Computed values

| compound | symmetry | system | theory | remark | highest zone-center phonon frequency [cm-1] | experiment |
|---|---|---|---|---|---|---|
| tetragonal MgPb₂S₂Se | I4/mmm | at p = 2 GPa | DFT (PBEsol) | without LO-TO splitting | 282 | - |
| rhombohedral HfTa₂VC₃ (hafnium tantalum vanadium carbide) | R3m | - | SevenNet-0 (machine-learned potential) | without LO-TO splitting | 670 | - |
| Ti3NiN | Cmcm | - | r2SCAN meta-GGA | without LO-TO splitting | 572 | - |
| monoclinic HfZrS₃Se | Pm | -2% strain applied along the [001] axis | rVV10 | without LO-TO splitting | 309 | - |
| RhSn | P63/mmc | on the lattice of RhBi | DFT (PBEsol) | without LO-TO splitting | 177 | - |
| orthorhombic Ti-Ir-Cu compound TiIrCu | Cmcm | at p = 2.5 GPa | PET-OMAD-S (machine-learned potential) | without LO-TO splitting | 283 | - |
| orthorhombic InB₃Sb₂As₂ | Amm2 | - | r2SCAN meta-GGA | without LO-TO splitting | 609 | - |
| hexagonal Ba₂Ga₃Si (barium gallium silicide) | P6/mmm | (112̄0) biaxial strain, ε = -2% | PET-OMat-S (machine-learned potential) | without LO-TO splitting | 303 | - |
| Hf4Pd | I4/mmm | on the lattice of Ti4Pd | PET-MAD-S 1.6 (machine-learned potential) | without LO-TO splitting | 213 | - |
| WC-type molybdenum mononitride | P6̄m2 | - | HSE06 hybrid DFT | without LO-TO splitting | 516 | - |
| rhombohedral potassium metaniobate | R3m | - | SevenNet-l3i5 (machine-learned potential) | without LO-TO splitting | 583 | highest zone-centre phonon 600 cm⁻¹ (A1(TO) frequency) |
| tetragonal ordered SrS₀.₂₅Se₀.₇₅ | P4/mmm | - | BLYP | without LO-TO splitting | 213 | - |
| tetragonal Cu₂ScAlSe₄ (copper scandium aluminum selenide) | I4̄2m | +1.5% (001) biaxial strain, out-of-plane dimension fixed | r2SCAN meta-GGA | without LO-TO splitting | 336 | - |
| hexagonal hydrogen | P6₃/mmc | at p = 2 GPa | HSE06+D3 | without LO-TO splitting | 4411 | - |
| hexagonal boron nitride | - | under +3.6% shear between [112̄0] and [0001] | rVV10 | doubtful: differences from other cells or methods may come from unequal k-meshes, smearings or other settings; without LO-TO splitting | 1324 | unstrained BN (hexagonal, AA' stacking, P63/mmc): highest zone-centre phonon 1366 cm⁻¹ (Raman spectroscopy) |
| tetragonal BaRuAs (barium ruthenium arsenide) | P4/nmm | - | HSE06 hybrid DFT | without LO-TO splitting | 278 | - |
| Cs2Fe4Se3S | Amm2 | - | SevenNet-l3i5 (machine-learned potential) | without LO-TO splitting | 369 | - |
| tetragonal Ag₂HgSnTe₄ (silver mercury tin telluride) | I4̄2m | - | PET-OMAD-S (machine-learned potential) | without LO-TO splitting | 176 | - |
| cubic Mg-Zr-Ru-Rh compound MgZrRuRh | F4̄3m | - | PET-OMat-S (machine-learned potential) | without LO-TO splitting | 295 | - |
| rhombohedral Ga₄AlBN₆ | R3 | +2% strain applied along the [0001] axis | DFT (PBEsol) | without LO-TO splitting | 762 | - |
| orthorhombic V-Pd compound VPd₅ | Cmmm | - | HSE06 hybrid DFT | without LO-TO splitting | 218 | - |
| cubic Ba₂ZrSnO₆ (barium zirconium tin oxide) | Fm3̄m | - | PET-OMAD-S (machine-learned potential) | without LO-TO splitting | 753 | - |
| VMoN | P4/nmm | on the lattice of NbMoN | r2SCAN meta-GGA | without LO-TO splitting | 547 | - |
| tetragonal Nb-Rh compound NbRh | P4/mmm | - | r2SCAN meta-GGA | without LO-TO splitting | 219 | - |
| hexagonal Al-Ag-Zn compound AlAgZn | P6̄m2 | - | r2SCAN meta-GGA | without LO-TO splitting | 187 | - |
| BaSrTe2O6 | R-3 | - | HISS | without LO-TO splitting | 790 | - |
| tetragonal CdSiN₂ | I4̄2d | - | PET-MAD-S 1.6+D3(BJ) (machine-learned potential) | without LO-TO splitting | 925 | - |
| Ge3Si | P3m1 | - | DFT (PBEsol) | without LO-TO splitting | 463 | - |
| monoclinic HgBeZn₂S₂Se₂ | P2 | under +3% shear between [001] and [010] | HSE06 hybrid DFT | without LO-TO splitting | 474 | - |
| orthorhombic Sr₂Ru₄Si₂AsP | Amm2 | -1% strain applied along the [010] axis | DFT (PBEsol) | without LO-TO splitting | 400 | - |
| cubic NaMgRhH₆ (sodium magnesium rhodium hydride) | F4̄3m | - | MACE-MPA-0 (machine-learned potential) | without LO-TO splitting | 1886 | - |
| monoclinic Ta-W-Al compound TaWAl₂ | Pm | - | HSE03 | without LO-TO splitting | 372 | - |